Formula  Space group  Case  Functional  Remark  Result  experiment
C3 Ge1 Si4  Pmm2, orthorhombic  at 12 gigapascals  DFT-PBEsol  -  N(E) within ~0.2 eV of EF 0.099 states/eV per atom  -
Cr1 Ir3  Pm-3m, cubic  under uniaxial strain of +2% in the [111] direction  DFT-r2SCAN  -  N(E) within ~0.2 eV of EF 0.677 states/eV per atom; mean Fermi velocity ⟨vF⟩ 5.852 10⁵ m/s; degree of spin polarisation around EF 40.69 %; highest spin moment of any atom 2.461 μB; E_strain 10.35 meV/atom; axial stress under uniaxial loading (tensile positive) 11.74 GPa  -
CrB-type VB  -  -  optB88-vdW  -  cell volume per atom 9.1 A^3/atom  volume = 9.16 Å³/atom (295 K, diffraction)
Au1 Ni1 Pb2  P-3m1, trigonal  biaxially strained by -1.2% in the (10-10) plane  DFT-HSE06  -  cell volume per atom 21.7 A^3/atom  -
O2 Sn1  P4_2/nmc, tetragonal  -  DFT-PBEsol  -  cell volume per atom 11.4 A^3/atom  O2 Sn1 (P42/mnm): volume = 11.97 Å³/atom (diffraction)
Br2 Cl2 K1 Na2 Tl1  P2/m, monoclinic  -  PET-OMat-S+D3(BJ) (machine-learned potential)  -  VRH shear modulus G 10.52 GPa; VRH Young's modulus 27.12 GPa; highest zone-center phonon frequency of the computed cell 187.5 cm-1; mixing energy relative to KNa2TlCl4 and KNa2TlBr4 in the P2/m structure 10.74 meV/atom; ν_VRH 0.289; longitudinal sound speed in the polycrystalline material 3.067 km/s  -
In5N4P  R3m  -1.5% uniaxial strain along [0001]  DFT-PBEsol  -  lowest q = 0 optical phonon frequency ν_opt (minus sign if imaginary) 35.54 cm-1  -
Cr1 Hf4  I4/m, tetragonal  -  HSEsol  -  N(E) within ~0.2 eV of EF 0.672 states/eV per atom  -
Hg3 Pb1 Se4  P-43m, cubic  -  r²SCAN+rVV10+SOC  -  harmonic mean of the directional hole effective masses 1.195 mₑ; mixing energy relative to HgSe and PbSe in the F-43m structure 32.47 meV/atom  -
Br1 O4 Sb2 Tl1  P4/mmm, tetragonal  -  TASK  -  reflectance at 589 nm 17.99 %; optical constant n at 589 nm 2.473; optical extinction coefficient at a wavelength of 589 nm 0.000; optical constant n at 193 nm 3.032; optical extinction coefficient at a wavelength of 193 nm 1.419  -
Br1 Cs2 I1 Na2 O1  I4mm, tetragonal  -  DFT-r2SCAN  -  theoretical energy band gap 2.03 eV  -
Fe1 Ge1 K2 Te4  I-42m, tetragonal  under uniaxial strain of -1% in the [001] direction  DFT-PBEsol  -  highest spin moment of any atom 3.233 μB; E_strain 0.519 meV/atom; axial stress under uniaxial loading (tensile positive) -0.514 GPa  -
rutile GeO2  -  biaxially strained by -2.25% in the (110) plane  DFT-r2SCAN  -  E_strain 22.06 meV/atom; average in-plane stress (tensile positive) -17.72 GPa  -
Cl7 Rb1 Sc2  Cmmm, orthorhombic  -  r²SCAN+D3(BJ)-ATM  -  electron effective mass 1.35 mₑ  -
Nb1 S2 Se2 Sn1  P-6m2, hexagonal  at 1 gigapascals  DFT (LDA)  -  N(E) within ~0.2 eV of EF 0.566 states/eV per atom  -
O6 Ru2 Sr1  P-31m, trigonal  under +1.5% shear between [1-100] and [0001]  DFT-r2SCAN  without LO-TO splitting  highest optical phonon frequency at Γ 669 cm-1  unstrained O6 Ru2 Sr1 (layered hexagonal, Ru honeycomb, P-31m): highest zone-centre phonon = 632.5 cm⁻¹ (powder, 300 K, polarized Raman)
Cu2 Ti3 W1  P4/mmm, tetragonal  -  DFT (LDA)  -  N(E) within ~0.2 eV of EF 1.196 states/eV per atom  -
ErAuCu4  F-43m  -  LDA+U  -  magnetic moment 0.50 μB per atom  -
Al1 As1 B3 P3  Pm, monoclinic  -  GFN1-xTB (tight binding)  -  lowest q = 0 optical phonon frequency ν_opt (minus sign if imaginary) -50.06 cm-1  -
Au1 Cs1 F6 Fr2  Fm-3m, cubic  -  DFT (LDA)  doubtful: it includes the strain energy of another functional's geometry  formation energy per atom -2.16 eV atom⁻¹  -
Li3 Nb1 S4  P-43m, cubic  -  DFT-r2SCAN  -  lowest q = 0 optical phonon frequency ν_opt (minus sign if imaginary) 94.25 cm-1  -
Bi3 In1 S6  R3m, rhombohedral  biaxially strained by +3% in the (0001) plane  r²SCAN+D3(BJ)  -  out-of-plane strain ε⊥ for the (0001) orientation -3.152 %  -
Cs1 Na1 S1  P6_3/mmc, hexagonal  -  DFT-PBEsol  -  formation energy per atom -1.03 eV atom⁻¹  -
Au1 Pd1 Rh1 Zr1  Pmmm, orthorhombic  under uniaxial strain of -1.6% in the [010] direction  DFT-PBEsol  -  cell volume per atom 15.9 A^3/atom  -
Hg4 Mg2 S1 Se5  Cm, monoclinic  biaxially strained by -0.75% in the (100) plane  DFT-r2SCAN  -  lowest q = 0 optical phonon frequency ν_opt (minus sign if imaginary) 21.34 cm-1  -
ordered Ga0.25Al0.75N  P-4m2, tetragonal  biaxially strained by -2.4% in the (001) plane  PET-OMAD-S+D3(BJ) (machine-learned potential)  -  E_strain 10.81 meV/atom; average in-plane stress (tensile positive) -7.055 GPa  -
SrAlGaS2Se2  Ama2  -  rev-vdW-DF2  -  theoretical energy band gap 2.65 eV  -
Cs2 Pd1 Se2  Immm, orthorhombic  -  DFT-PBEsol  -  cell volume per atom 31.1 A^3/atom  -
Zr2InN  P63/mmc  +2% biaxial strain in the (11-20) plane  HSE12  -  cell volume per atom 17.7 A^3/atom  -
Ga3 Ni2 Ru1  P4/mmm, tetragonal  -  HISS  -  cell volume per atom 12.3 A^3/atom  -
Ca4 Cl1 Sb1 Te2  I4/mmm, tetragonal  -  AM05  -  formation energy per atom -1.53 eV atom⁻¹  -
Ta4GaInC2  P-6m2  -  PET-OMat-S (machine-learned potential)  -  formation energy per atom -0.49 eV atom⁻¹  -